Calculated properties

We ran DFT-r2SCAN on Ba1 In1 Mg1 [#62] and found that its density of states at the Fermi energy is 0.97 per eV per atom. We ran DFT-r2SCAN on Ru and found that its 4d-projected local density of states at the Fermi level per eV per ruthenium atom is 0.72. We ran r²SCAN shifted to the HSE06 gap on Ca1 O4 Te1 [#13] and found that its photon energy at which the direct absorption coefficient reaches 1 μm⁻¹ is 4.29 eV, its computed absorption onset energy minus bandgap is 0.46 eV, its photon energy at which the direct absorption coefficient reaches 10 μm⁻¹ is 4.81 eV, its linear absorption coefficient (direct transitions, 589 nm) is 0.00 per μm and its maximum theoretical PV efficiency for a 0.5-micrometer-thick absorber (direct absorption only) is 0.0 %. When Bi2 In1 Zr6 [#189] is calculated with DFT-r2SCAN, the ε′(633 nm) is -5.3 and the imaginary part of the dielectric function at 633 nm is 19. When Ba1 Br6 Ge1 Tl2 [#14] is calculated with r²SCAN+rVV10, the computed E_gap is 3.26 eV. When Ba7Al4Sb9 [Pmmn] is calculated with r²SCAN+rVV10, the nearest-neighbour bond length d(Al–Sb) is 2.62 Å and the nearest-neighbour bond length d(Ba–Sb) is 3.31 Å. When Ga2 Pd1 Rh1 [#12] is calculated with DFT-r2SCAN, the Drude plasma energy ħΩ_p is 4.63 eV, the rms Fermi velocity ⟨v_F²⟩^(1/2) is 6.02 ×10⁵ m/s, the bulk resistivity × electron mean free path is 15.0 ×10⁻¹⁶ Ω m², the minimum unscreened plasma frequency is 3.80 eV, the ħω_p (max) is 5.41 eV and the electrical resistivity times electron mean free path (ρ·λ) for transport along the best axis is 10.5 ×10⁻¹⁶ Ω m². When C10H10Fe2O6Se2Sn [#2] is calculated with r²SCAN+rVV10, the number of 4p electrons per selenium atom in filled states is 4.1 and the barycentre of the filled part of the Se 4p band referenced to the valence band edge E_v is -2.38 eV. When Bi1 Ca2 Cd1 Sb1 [#36] is calculated with r²SCAN+SOC, the valence-band spin-splitting energy is 72 meV, the valence-band spin-splitting coefficient α is 1.9 eV Å, the conduction-electron spin splitting is 0.00 meV and the spin-splitting parameter α of the conduction band is 0.20 eV Å. When Zn4Al [I4/m] is calculated with DFT-r2SCAN, the number of 3d electrons per zinc atom in filled states is 10, the occupied Zn 3d band center relative to the Fermi level is -7.90 eV, the number of 3p electrons per aluminum atom in filled states is 3.4 and the occupied Al 3p band center relative to the Fermi level is -4.24 eV. We ran DFT-r2SCAN on Ge1 S1 [#70] and found that its conduction-band density-of-states effective mass is 2.4 m_0, its effective conduction band density of states (300 K) is 9.3e+19 cm^-3, its CB1–CB2 separation is 0.00 eV, its hole effective mass is 0.34 m_0, its hole DOS mass m_dh is 0.91 m_0 and its hole effective density of states (Nv) at room temperature is 2.2e+19 cm^-3. Measurements on Ge1 S1 (orthorhombic layered, Pnma) find a hole mass of 2.44 m_e (along c, 77 K, ARPES). We ran DFT-r2SCAN on Ca2Pt3CuSb4 [P-4m2] and found that its N(E_F) with SOC is 0.30 per eV per atom.